Computed values

Compound; Symmetry; Case; experiment; Method; Remark; Result
C1 Ge7; #215; -; -; GFN1-xTB (tight binding); -; "DOS within ~0.2 eV of EF 0.093 states/eV per atom; VRH shear modulus G 36.43 GPa; Hill-averaged Young's modulus 95.48 GPa; C11 125.4 GPa; C12 63.21 GPa; C44 40.52 GPa"
Pb1 Se2 Sn3 Te2; #139; biaxial ε∥ = -1.5%, (001) plane; -; optB88-vdW; -; theoretical band gap Eg 0.36 eV
NdCo4B; P6/mmm; -; a = 5.079, c = 6.879 Å; PBE; -; "cell parameter a 5.101 angstrom; cell parameter along the c axis 6.820 angstrom"
L10 CuAu; #123; -; -; r2SCAN; -; DOS within ~0.2 eV of EF 0.273 states/eV per atom
Fe₂Co₃Pt₃ intermetallic; #115; -; -; EAM (force field); without LO-TO splitting; top zone-centre optical mode 259 cm^-1
tungsten tin oxide (WSn₃O₈); #47; biaxial ε∥ = -0.5%, (100) plane; -; PET-OMAD-S (machine-learned potential); -; "strain energy 0.533 meV per atom; direction-averaged in-plane stress σip (positive for tension) -1.411 GPa"
zinc nickel oxide (ZnNi₂O₄); #74; -1.5% [100] uniaxial strain; -; PBE; -; "DOS within ~0.4 eV of EF 0.517 states/eV per atom; spin polarisation in the vicinity of the Fermi level 9.42 %; largest atomic spin magnetic moment 1.098 μ_B; strain energy 0.675 meV per atom; σ_uniaxial (tensile > 0) -2.216 GPa"
platinum indium phosphide (Pt₅InP); #123; biaxial ε∥ = +1.5%, (001) plane; unstrained Pt5InP (P4/mmm): a = 3.95, c = 6.981 Å (powder, Rietveld refinement); PBEsol; -; "cell parameter a 4.010 angstrom; cell parameter along the c axis 6.882 angstrom; theoretical density 16.83 g/cm³; avg. NN distance rNN 2.560 angstrom; minimum distance from In to its nearest neighbors 2.835 angstrom; distance from In to its farthest first-shell neighbor 2.855 angstrom"
In2PAs; P3m1; -; -; GFN1-xTB (tight binding); -; "C44 14.98 GPa; polycrystalline Poisson's ratio ν (Hill average) 0.354; empirical-model Hv 2.953 GPa; polycrystalline longitudinal elastic wave velocity vl 4.117 km s⁻¹; vt (polycrystal) 1.956 km s⁻¹; θD from elastic constants 217.7 K"
In5GaN6; P31m; +3% uniaxial strain along [1-100]; -; LDA; -; "strain energy 6.648 meV per atom; σ_uniaxial (tensile > 0) 5.039 GPa"
indium gallium aluminum phosphide (InGaAlP₃); #44; biaxial ε∥ = +3%, (001) plane; -; PBE0@PBE; -; theoretical band gap Eg 2.44 eV
BaSrHfZrO6; Pmmm; +2.25% shear strain between [001] and [010]; -; PBEsol; doubtful: the cells may differ in a second way, such as a distortion that only some of them made, so their differences needn't come from the stated change; "avg. NN distance rNN 2.209 angstrom; minimum distance from Hf to its nearest neighbors 2.051 angstrom; distance from Hf to its farthest first-shell neighbor 2.099 angstrom"